Formula  Space group  Functional  Calculated band gap [eV]  experiment
Ni3N  P6322  r2SCAN+rVV10  0.00  -
molybdenum trioxide  P6/mmm, No. 191  r2SCAN  0.00  MoO3 (orthorhombic layered, Pnma): band gap 3.0 eV